Calculations on hexagonal HfMoSe2Te2 (space group P-6m2) with hybrid DFT (HSE06) yield an average DOS within approximately ±0.2 eV of the Fermi level of 0.238 states/eV per atom.
With LDA (VWN)+SOC, we obtain for Nb2RuCu (space group Cmmm) an average DOS within approximately ±0.2 eV of the Fermi level of 0.852 states/eV per atom and a mean Fermi speed of 4.404 10⁵ m/s.
Calculations on Pd2GeSi (space group Pmc21) with r2SCAN+rVV10 yield an average DOS within approximately ±0.2 eV of the Fermi level of 0.227 states/eV per atom.
Calculations on tetragonal HfRu2Si2 (space group I4/mmm) with r2SCAN+rVV10 yield an average DOS within approximately ±0.2 eV of the Fermi level of 0.301 states/eV per atom.
With DFT (PBEsol), we obtain for trigonal Pt3Au2Cu (space group P-3m1) an average DOS within approximately ±0.2 eV of the Fermi level of 0.553 states/eV per atom, a G_VRH of 58.09 GPa, a modulus of elasticity (Hill average) of 160.7 GPa, a C11 of 362.0 GPa, a C12 of 179.4 GPa and a C13 of 169.8 GPa.
Calculations on orthorhombic RuPtGeSi (space group Pmc21) with DFT (PBEsol) yield an average DOS within approximately ±0.2 eV of the Fermi level of 0.128 states/eV per atom, a G_VRH of 92.41 GPa, a modulus of elasticity (Hill average) of 239.9 GPa, a ν (Hill average) of 0.298, a longitudinal sound speed in the polycrystalline material of 5.340 km/s and a polycrystalline shear wave velocity of 2.864 km/s.
With DFT (r2SCAN), we obtain for trigonal VMo3N4 (space group P-3m1) an average DOS within approximately ±0.2 eV of the Fermi level of 0.405 states/eV per atom.
With WC, we obtain for MgHfCuZn (space group F-43m) an average DOS within approximately ±0.2 eV of the Fermi level of 0.397 states/eV per atom and a mean Fermi speed of 6.310 10⁵ m/s.
Calculations on hexagonal Ti4GaSn (space group P-6m2) with HSE03 (remark: doubtful: the k-mesh, or the interpolation on it, may be too coarse) yield an average DOS within approximately ±0.2 eV of the Fermi level of 0.654 states/eV per atom.
Calculations on L21 NbCo2Al with r2SCAN+SOC yield an average DOS within approximately ±0.2 eV of the Fermi level of 0.211 states/eV per atom, a maximum atom-resolved spin moment of 1.181 μ_B and a maximum absolute site-resolved orbital moment m_orb of 0.032 μ_B. In experiments on it, the ordered moment is 0.67 μB (for Co).
Calculations on orthorhombic AlZr3 (space group Pmm2) (lattice fixed to that of MgZr3) with hybrid DFT (HSE06) yield an average DOS within approximately ±0.2 eV of the Fermi level of 0.818 states/eV per atom and a mean Fermi speed of 2.834 10⁵ m/s.
With DFT (LDA), we obtain for tetragonal HfTi2AlB (space group P4/mmm) an average DOS within approximately ±0.2 eV of the Fermi level of 0.605 states/eV per atom.
With DFT (PBEsol), we obtain for SrAgO2 (space group Cmmm) an average DOS within approximately ±0.2 eV of the Fermi level of 0.177 states/eV per atom, a G_VRH of 38.55 GPa, a modulus of elasticity (Hill average) of 101.8 GPa, a ν (Hill average) of 0.321, a longitudinal sound speed in the polycrystalline material of 4.819 km/s and a polycrystalline shear wave velocity of 2.474 km/s.
With MS0, we obtain for hexagonal Mg3Sc3Zn2Al (space group P-62m) (remark: doubtful) an average DOS within approximately ±0.2 eV of the Fermi level of 0.646 states/eV per atom.
With r2SCAN+SOC, we obtain for orthorhombic TiCrRu5Ir (space group Amm2) (P = 12 GPa) an average DOS within approximately ±0.2 eV of the Fermi level of 0.940 states/eV per atom.
Calculations on tetragonal ScZrRuRh (space group P4mm) with DFT (PBEsol) (remark: doubtful) yield an average DOS within approximately ±0.2 eV of the Fermi level of 0.357 states/eV per atom, a mean Fermi speed of 3.266 10⁵ m/s and an unscreened plasma frequency along c of 2.872 eV.
Calculations on tetragonal LaPt2Al2B (space group P4/mmm) with hybrid DFT (HSE06) yield an average DOS within approximately ±0.2 eV of the Fermi level of 0.445 states/eV per atom.
With DFT (LDA), we obtain for tetragonal Nb7W (space group I4/mmm) an average DOS within approximately ±0.2 eV of the Fermi level of 1.259 states/eV per atom.
Calculations on tetragonal Ta5Pd2 (space group I4/mmm) (biaxially strained by +0.8% in the (001) plane) with DFT (PBEsol) yield an average DOS within approximately ±0.2 eV of the Fermi level of 0.839 states/eV per atom, an elastic strain energy of 2.074 meV per atom and an average in-plane stress (tensile positive) of 2.254 GPa.
Calculations on monoclinic ZrTaS4 (space group Cm) with r2SCAN+D3(BJ) yield an average DOS within approximately ±0.2 eV of the Fermi level of 0.833 states/eV per atom.
With TPSS, we obtain for rhombohedral ordered GaAs0.25Sb0.75 (space group R3m) an average DOS within approximately ±0.2 eV of the Fermi level of 0.034 states/eV per atom.
Calculations on hexagonal Ca2Cu2SiGe (space group P-6m2) with DFT (r2SCAN) yield an average DOS within approximately ±0.2 eV of the Fermi level of 0.749 states/eV per atom.
With DFT (LDA), we obtain for YCu3P (space group I4mm) (on the lattice of YRh3P) an average DOS within approximately ±0.2 eV of the Fermi level of 0.390 states/eV per atom.
Calculations on orthorhombic Ta3Ru4Cu (space group Pmmm) with r2SCAN+SOC yield an average DOS within approximately ±0.2 eV of the Fermi level of 0.292 states/eV per atom.
Calculations on cubic ReO3 (space group Pm-3m) (P = 3 GPa) with DFT (PBEsol) yield an average DOS within approximately ±0.2 eV of the Fermi level of 0.209 states/eV per atom, a mean Fermi speed of 9.061 10⁵ m/s, a ħω_p (directional average) of 5.892 eV and a ρ_0λ averaged over transport directions of 12.82 10⁻¹⁶ Ω m². In experiments on ReO3 (Pm-3m) at ambient pressure, the plasma energy is 5.5 eV.
With DFT (PBEsol), we obtain for orthorhombic TiNb2CN2 (space group Amm2) an average DOS within approximately ±0.2 eV of the Fermi level of 0.682 states/eV per atom, a G_VRH of 168.6 GPa, a modulus of elasticity (Hill average) of 424.4 GPa, a ħω_p (directional average) of 4.009 eV, a ρ_0λ averaged over transport directions of 10.24 10⁻¹⁶ Ω m² and a ν (Hill average) of 0.259.
Calculations on Pt6AuSb (space group Fm-3m) with SG4 yield an average DOS within approximately ±0.2 eV of the Fermi level of 0.853 states/eV per atom, a G_VRH of 47.70 GPa, a modulus of elasticity (Hill average) of 134.4 GPa, a C11 of 286.7 GPa, a C12 of 225.9 GPa and a C44 of 64.57 GPa.
With HSE03, we obtain for tetragonal Au8Sn (space group I4/mmm) (lattice fixed to that of Pt8Sn) (remark: doubtful) an average DOS within approximately ±0.2 eV of the Fermi level of 0.218 states/eV per atom.
Calculations on SrPtSb2 (space group Cmmm) with hybrid DFT (HSE06) yield an average DOS within approximately ±0.2 eV of the Fermi level of 0.135 states/eV per atom, a G_VRH of 24.65 GPa, a modulus of elasticity (Hill average) of 64.71 GPa, a ν (Hill average) of 0.312, a longitudinal sound speed in the polycrystalline material of 3.355 km/s and a polycrystalline shear wave velocity of 1.752 km/s.
With DFT (LDA), we obtain for 2H-NbS2 (biaxially strained by -2.4% in the (0001) plane) an average DOS within approximately ±0.2 eV of the Fermi level of 0.784 states/eV per atom, an elastic strain energy of 17.89 meV per atom and an average in-plane stress (tensile positive) of -6.629 GPa.
Calculations on orthorhombic LaCo3Pd2 (space group Cmmm) (-1% uniaxial deformation along [010]) with HISS yield an average DOS within approximately ±0.2 eV of the Fermi level of 0.287 states/eV per atom, a spin polarization around the Fermi energy of -7.96 %, a maximum atom-resolved spin moment of 2.265 μ_B, an elastic strain energy of 0.707 meV per atom and a σ (uniaxial, tension positive) of -1.335 GPa.
Calculations on InB2P2Sb (space group P3m1) with DFT (r2SCAN) yield an average DOS within approximately ±0.2 eV of the Fermi level of 0.092 states/eV per atom.